Crystal	Symmetry	System	Functional	Remark	Calculated energy gap [eV]	experimental value
monoclinic Cu3 P1 S1 Se3	Cm, #8	-	HSE06 hybrid DFT	-	1.1	-
tetragonal Ag1 Al1 Mg2 Se4	I-42m, #121	-	an optimally tuned hybrid with spin-orbit coupling	-	3.8	-
tetragonal Na3PS4	P-421c	-	HSE06 hybrid DFT	-	3.4	band gap = 4.05 eV (powder, UV-vis diffuse reflectance)
rhombohedral As1 Cd1 Ga1 S1	R3m, #160	-	DD-r2SCANH with spin-orbit coupling	-	1.6	-
zinc-blende GeSi	F-43m	-	r2SCANh	-	1.2	Si0.5Ge0.5 (alloy, amorphous): optical gap = 1.43 eV (film, hydrogenated a-Si,Ge:H, about 50 at.% Ge, magnetron sputtered, Tauc plot)
triclinic Au1 F6 Sb1	P-1, #2	-	HSE06 hybrid DFT	-	3.0	-
Li2CdGeO4	Pmn21	-	HSE06 hybrid DFT	-	4.2	-
Cd3BeS4	I-42m	-	HSE06 hybrid DFT	-	2.8	-
tetragonal Cu1 Ga1 Hg2 S4	I-4, #82	-	HSE06 hybrid DFT	-	1.0	-
trigonal Ag1 Sc1 Se2	P3m1, #156	-	HSE06 hybrid DFT	-	2.1	-
monoclinic C1 N4 O2 Rb1	C2/c, #15	start: HSE06	G₀W₀@HSE06 with spin-orbit coupling	-	4.4	-
Pr2ThS5	Pnma	-	HSE06 hybrid DFT	4f levels left out	2.2	-
orthorhombic Ba3 O7 Sr4	Immm, #71	-	HSE06 hybrid DFT	-	3.8	-
Ru3Si	Fm-3m	-	r2SCAN meta-GGA	-	0.0	-
orthorhombic S2 Sc2 Se1	Fddd, #70	-	r2SCAN+rVV10	-	1.0	-
KCu2TaS4	Ama2	-	HSE06 hybrid DFT	-	3.0	-
tetragonal Ga2 Mg1 N4 Sn1	I-42m, #121	-	DD-RSH-CAM with spin-orbit coupling	-	2.7	-
orthorhombic Cd1 Hg2 S1 Te2	Imm2, #44	-	HSE06 hybrid DFT	-	0.3	-
Ta4Nb4Re	C2/m	-	r2SCAN meta-GGA	-	0.0	-
trigonal S1 Sc2	P-3m1, #164	-	r2SCAN meta-GGA	-	0.0	-
Er3CuGeS7	P63	-	HSE06 hybrid DFT	4f levels left out	2.8	-
monoclinic Ca3(AsO4)2 (calcium arsenate)	P21/c, #14	-	HSE06 hybrid DFT	-	5.6	-
LiNbO3-type FeInO3	-	-	HSE06 hybrid DFT	-	3.6	-
monoclinic As1 I1 O5	C2/c, #15	-	HSE06 hybrid DFT	-	3.0	-